DFT results

Q: What does r²SCAN give for the NiLaSb(100) surface [#216] (outermost layer a half-occupied layer of Ni, subsurface LaSb, from the bulk band edges)?
A: The ionization potential is 3.64 eV.

Q: What does r²SCAN give for a substitutionally disordered alloy of Fe₁.₂₅V₃.₇₅SiB₂ [#140]?
A: The average sphere-integrated spin moment magnitude per Fe atom is 2.26 μ_B and the average sphere-integrated spin moment magnitude per V atom is 0.06 μ_B.

Task: estimate the r2SCAN+U result for Ni₂BiBP₂O₁₀ [#11].
Answer: cell volume per atom 10.8 Å^3/atom
Measurements on it find a volume of 10.81 Å³/atom (293 K, diffraction).

Q: What does r2SCAN with HSE06 band edges give for Ba on Si's site in diamond cubic Si [Fd-3m] (in the growth that favours it most)?
A: The defect formation energy E^f for a mid-gap Fermi level is 4.65 eV.